Calculated properties

| crystal | symmetry | case | functional | remark | result | experiment |
|---|---|---|---|---|---|---|
| CaZr4Zn5 | P4/mmm, tetragonal | (110) face, d_slab = 4.7 Å | hybrid DFT (HSE06) | - | calculated E_gap 0.0 eV | - |
| HfZr2S3Se3 | Cm | sheet, 1 layer | r2SCAN+D3(BJ) | - | mean nearest-neighbour distance 2.591 Å; thickness between the outermost atoms 3.016 Å; lattice constant a 3.720 Å; b lattice parameter 19.32 Å | - |
| Tl2Cr2PbO8 | R-3m, rhombohedral | Co_Cr, on 1 of 4 sublattice sites | DFT (LDA) | - | net μ_spin per cell 1 Bohr magnetons; largest single-site spin moment (m_max) 0.460 Bohr magnetons | - |
| ordered Ga0.5Al0.5Te0.375Se0.625 | P3m1, trigonal | - | HSE06+D3(BJ) | - | calculated maximum bandgap in the neighbourhood of the Fermi energy 1.340 eV; calculated E_LUMO − E_HOMO 1.340 eV | - |
| Rb2SrCaAs2 | P-4m2 | neutral Sr vacancy, 24-atom cell, from the pure elements | DFT (LDA) | doubtful: it includes the strain energy of another functional's geometry | formation enthalpy 4.5 eV | - |
| InGa5TeSe5 | Cm | sheet, 2 layers | PBEsol+D3 | - | calculated lowest direct bandgap 1.272 eV | - |
| SrPdAuAs2 | P4/nmm, tetragonal | (100) face, d_slab = 4.5 Å | hybrid DFT (HSE06) | doubtful | WF 4.0 eV | - |
| ordered In0.2Al0.8P0.6Sb0.4 | R3m, rhombohedral | - | PET-OMAD-S (machine-learned potential) | - | formation enthalpy -0.3 eV/atom | - |
| Ga2Al4P3As3 | P3m1, trigonal | Hg_Al (site 4 of 4), on 1 of 16 sublattice sites | r2SCAN+D4 | doubtful: the moment doesn't fit the electron count, so bands are partly filled on this k-mesh | net μ_spin per cell 0.556 Bohr magnetons; largest single-site spin moment (m_max) 0.085 Bohr magnetons | - |
| ordered In0.5Ga0.5N | Cc, monoclinic | neutral In_Ga (site 1 of 2), 32-atom simulation cell | hybrid DFT (HSE06) | - | calculated maximum bandgap in the neighbourhood of the Fermi energy 1.598 eV; calculated E_LUMO − E_HOMO 1.598 eV | In0.5Ga0.5N (alloy, wurtzite, P63mc): band gap 1.75 eV (film, 295 K, optical absorption) |
| YCuSi | P63/mmc, hexagonal | (11-20) face, d_slab = 4.1 Å | hybrid DFT (HSE06) | - | CBM depth below vacuum 3.4 eV | - |
| Pd5S2 | P-1, triclinic | Cu_Pd (10-fold site), on 1 of 20 sublattice sites | DFT (r2SCAN) | - | substitution energy E_sub 0.1 eV | - |
| CaIr2O6 | P-31m | (11-20) surface, 10.5 Å film | DFT (r2SCAN) | - | magnetic moment 0.2 Bohr magnetons per atom | - |
| BaLaTi2O6 | P4/mmm, tetragonal | neutral v_Ti, 30-atom cell, μi = μi(pure element) | SevenNet-l3i5 (machine-learned potential) | - | formation enthalpy 5.4 eV | - |
| LiRuPb2O6 | P21/c, monoclinic | N_O (site 3 of 3), on 1 of 24 sublattice sites | DFT (r2SCAN) | - | DOS near EF (about ±0.4 eV) 0.194 states/eV per atom; spin polarisation in the vicinity of the Fermi level -12.10 %; net μ_spin per cell 5.675 Bohr magnetons; largest single-site spin moment (m_max) 1.318 Bohr magnetons | - |
| Rh2Au3Zn4 | P-3m1, trigonal | (10-10) face, d_slab = 7.4 Å | r2SCAN+D3(BJ)+SOC | doubtful | DOS near EF (about ±0.2 eV) 0.396 states/eV per atom | - |